| compound | space group | case | lab value | method | volume [Å³/atom] |
|---|---|---|---|---|---|
| tetragonal MnCoGa | I4mm | - | - | DFT-r2SCAN | 12.8 |
| MgTaB4 | P6/mmm | - | - | DFT-r2SCAN | 9.3 |
| orthorhombic AgMg2GaS4 | Pmn21 | - | - | r²SCAN+rVV10 | 21.9 |
| In2Ge2O7 | P21 | no spin | In2Ge2O7 (C2/m): volume 12.54 Å³/atom (diffraction) | DFT-r2SCAN | 12.8 |
| RbGeIO6 | P312 | - | - | DFT-r2SCAN | 15.7 |
| monoclinic Zn2Si2As3P | C2 | - | - | HSEsol | 20.4 |
| tetragonal Ba3In2O5F2 | I4/mmm | - | - | DFT-r2SCAN | 16.7 |
| tetragonal CdZn3S4 | I-42m | - | - | r²SCAN+rVV10 | 20.6 |